Computed values

compound & space group & case & functional & remark & electron work function [eV] & measured \\
\hline
(0001)-oriented Co9MoTa2 surface & No. 164 & 6.2 Å thin film & r2SCAN & - & 5.04 & - \\
(110)-oriented RhMo4V5 surface & No. 123 & 8.6 Å thin film & HSE06 & - & 4.69 & - \\
(11-20)-oriented NiRhBa2 surface & No. 160 & 8.5 Å thin film & PBEsol & - & 2.54 & - \\
(110)-oriented PdZrHfMg surface & No. 99 & 9.2 Å thin film & PBEsol & - & 3.91 & - \\
(100)-oriented AuTaHf surface & No. 129 & 10.3 Å thin film & r²SCAN+SOC & - & 3.88 & - \\
(100)-oriented Ag6Au2Mn surface & No. 12 & 11.7 Å thin film & HSE06 & - & 4.04 & - \\
Cr8Ru5 & R-3m & (10-11) surface, 11.8 Å film & PBEsol & - & 4.54 & - \\
PdNb2Te6 & C2/m & sheet, 1 layer & optB88-vdW & - & 4.89 & - \\
(110)-oriented AlGaCo2 surface & No. 225 & 8.0 Å thin film & HSE06 & doubtful: the cells may be in different spin or electronic states, so their differences needn't come from the stated change & 4.73 & - \\
(11-20)-oriented CrRbSe2 surface & No. 160 & 3.8 Å thin film & HSE06 & doubtful & 3.77 & - \\
(100)-oriented Bi2Co2TaSc surface & No. 31 & 6.4 Å thin film & PBEsol & - & 4.13 & - \\
(010)-oriented AlAu4 surface & No. 65 & 14.6 Å thin film & r2SCAN & - & 5.08 & - \\
(101)-oriented V4SiSb2 surface & No. 140 & 10.5 Å thin film & PBEsol & - & 4.33 & - \\
Au5Cu4 & - & (001) film, about 7 Å thick, with Ag for the outermost Au & HSE06 & - & 4.08 & - \\
(11-20)-oriented Cu2Ni3Co surface & No. 156 & 6.2 Å thin film & r²SCAN+rVV10 & - & 4.48 & - \\
(001)-oriented B1 InSe surface & - & 17.4 Å thin film & LDA & - & 4.55 & InSe (R3m): work function = 4.5 eV ((001) face, XPS secondary-electron cutoff) \\
(001)-oriented Y2Ge3 surface & No. 71 & 12.5 Å thin film & LDA & - & 2.47 & - \\
(11-20)-oriented PdCo4 surface & No. 166 & 8.9 Å thin film & HSE06 & - & 4.30 & - \\
(100)-oriented Ni3Fe2Mn surface & No. 129 & 7.0 Å thin film & HSE06 & doubtful & 4.26 & - \\
Ti2NiAu & P4mm & (110) surface, 8.9 Å film & PBEsol & - & 4.48 & - \\
AgIn3 & P-6m2 & (11-20) surface, 8.1 Å film & r²SCAN+D3(BJ) & doubtful: the cells may differ in a second way, such as a distortion that only some of them made, so their differences needn't come from the stated change & 4.05 & - \\
BaMg2Ga6 & Immm & (100) surface, 8.6 Å film & PBEsol & - & 3.75 & - \\
MoTa6 & - & film with its surfaces parallel to the (10-11) planes, thickness ≈ 8 Å, indexed as {653} in the underlying cubic cell, Hf substituted for the outermost Ta & PBEsol & - & 3.70 & - \\
(100)-oriented Ga2Ni2Ca surface & No. 129 & 8.2 Å thin film & WC & - & 3.68 & - \\